Crystal; Space group; System; lab value; Theory; Remark; Valence band maximum below the vacuum level [eV]
ZnVO3; P-1; (001) surface, 10.0 Å film; -; hybrid DFT (HSE06); -; 6.78
(11-20)-oriented intermetallic CsLiTlBi surface; R3m, rhombohedral; 7.3 Å film; -; hybrid DFT (HSE06); -; 3.28
Cu2SnS3; Cmc21; (100) surface, 11.4 Å film; Cu2SnS3 (Cc): ionisation energy 5.18 eV (powder, photoemission yield spectroscopy); DFT (PBEsol); -; 4.87
thallium palladium selenide (Tl2Pd3Se4); Fmmm, orthorhombic; (110) slab, 10.8 Å film; -; vdW-DF2; -; 5.25
(100)-oriented Al2BP2As surface; I-4m2, tetragonal; 9.1 Å film; -; mBEEF; -; 5.37
(11-20)-oriented Ga4AlN2P3 surface; R3m, rhombohedral; 5.4 Å film; -; r2SCAN+SOC; -; 5.48
KTaO3 (potassium metatantalate); R-3, rhombohedral; (11-20) slab, 5.4 Å film; -; DFT (PBEsol); -; 6.02
InSiS3; P-31m, trigonal; atomically thin sheet, 3 layers; -; HSE12s; -; 6.91
copper hafnium selenide (Cu2HfSe3); P2_1/m, monoclinic; atomically thin sheet, 1 layer; -; DFT (LDA); -; 5.02
(11-20)-oriented Ga3B2P3Sb2 surface; R3m, rhombohedral; 5.6 Å film; -; DFT (PBEsol); -; 4.88
rubidium strontium antimonide (RbSrSb); P4/nmm, tetragonal; (100) slab, 8.4 Å film; -; hybrid DFT (HSE06); -; 3.54
(100)-oriented Ag2GaBO4 surface; I-4, tetragonal; 4.8 Å film; -; HSE03; -; 5.38
magnesium lanthanum platinum oxide (MgLa2PtO6); P2_1/c, monoclinic; (010) slab, 11.3 Å film; -; DFT (LDA); -; 5.39
CdI2; R-3m; sheet, 4 layers; -; HISS; -; 7.33
Ba2Si3O8 (dibarium trisilicate); P2_1/c, monoclinic; (001) slab, 13.9 Å film; -; DFT (r2SCAN); -; 3.57
InS (indium(II) sulfide); R-3m, rhombohedral; atomically thin sheet, 3 layers; -; r2SCAN+D3(BJ); -; 6.20
(001)-oriented intermetallic SrAgBi surface; P4/nmm, tetragonal; 7.5 Å film; -; TASK; -; 1.90
tin zirconium bromide (SnZrBr6); R-3, rhombohedral; (11-20) slab, 17.1 Å film; -; HISS; -; 7.54
ordered In0.875Ga0.125Se; Cm, monoclinic; atomically thin sheet, 2 layers; -; rVV10; doubtful; 5.67
tantalum sulfide (Ta2S3); P2_1/m, monoclinic; (110) slab, 5.7 Å film; -; r2SCAN+SOC; -; 4.57
ordered W0.5Mo0.5SSe; -; N_S (next to 2 Mo and 1 W) in a sheet, 1 in 12; -; vdW-DF-cx; doubtful; 5.06
LaVO4 (lanthanum orthovanadate); P4/nbm, tetragonal; (100) slab, 8.6 Å film; -; MS-B86bl; -; 6.88
sodium aluminum selenide (NaAlSe2); C2/c, monoclinic; (010) slab, 4.4 Å film; -; MS1; -; 5.99
Fr2Pd3Te4; Fmmm; (110) surface, 11.9 Å film; -; DFT (r2SCAN); -; 3.34
rubidium magnesium manganese chloride (RbMgMnCl6); C2, monoclinic; (100) slab, 6.5 Å film; -; hybrid DFT (HSE06); -; 8.19
(100)-oriented ordered Hg0.2Zn0.8Te surface; Imm2, orthorhombic; 6.5 Å film; -; DFT (PBEsol); -; 5.16
ordered Sn0.5Ge0.5S0.75Se1.25; Pm, monoclinic; atomically thin sheet, 1 layer; -; HSEsol; doubtful; 6.62
(11-20)-oriented ordered Cd0.5Zn0.5S0.75Te0.25 surface; R3m, rhombohedral; 8.1 Å film; -; DFT (PBEsol); -; 5.57
titanium vanadium oxide (TiVO4); P2_1/m, monoclinic; (010) slab, 11.0 Å film; -; mBEEF; -; 5.86
gallium selenide (Ga2Se5); C2/m, monoclinic; atomically thin sheet, 1 layer; -; r2SCAN+D3(BJ); -; 5.63
silver cadmium indium sulfide (AgCdInS3); Cm, monoclinic; (010) slab, 4.1 Å film; -; DFT (LDA); -; 5.87
(110)-oriented chalcopyrite CGSe surface; -; 7.9 Å film; -; rSCAN; -; 5.37